According to HSEsol+SOC, Sc6AsP2Sb3 (C2/m, no. 12) has a calculated electronic band gap of 0.0 eV.
According to HSE, a (0001) film of Ir2In3 (about 11 Å thick) has a calculated electronic band gap of 0.0 eV.
At the HSE level, the (100) surface of Mg5STe4 (I-4m2) (9.0 Å film) (remark: doubtful: the cells may differ in a second way, such as a distortion that only some of them made, so their differences needn't come from the stated change) shows a calculated electronic band gap of 3.2 eV.
At the DFT-LDA level, an AlPdZr2(110) slab (P4/mmm, no. 123) (d_slab = 4.2 Å) shows a calculated electronic band gap of 0.0 eV.
At the HSE03 level, a TaSc8(001) slab (I4/mmm, no. 139) (d_slab = 6.7 Å) shows a calculated electronic band gap of 0.0 eV.
According to revTPSS, lithium aluminum selenide (I-42d, no. 122) has a calculated electronic band gap of 3.2 eV. In experiments on LiAlSe2 (Pna21), the band gap is 3.6 eV (powder, optical band gap).
At the DFT-LDA level, a Sc4STe5(010) slab (C2/m, no. 12) (d_slab = 7.8 Å) shows a calculated electronic band gap of 0.2 eV.
According to HSE, a Cu2NiMn(100) slab (I-4m2, no. 119) (d_slab = 5.4 Å) has a calculated electronic band gap of 0.0 eV.
At the HSE level, SnSr2 (Pnma, no. 62) shows a calculated electronic band gap of 0.6 eV.
At the HSE level, a Na5HCl4(100) slab (I4/mmm, no. 139) (d_slab = 5.9 Å) shows a calculated electronic band gap of 3.7 eV.
According to HSE, a thin (100)-oriented layer of AlPt2MgCa (≈10 Å thick, Al → Zn substitution at the outermost Al sites) has a calculated electronic band gap of 0.0 eV.
According to HSE, a (010) film of Y3Si (about 14 Å thick) has a calculated electronic band gap of 0.0 eV.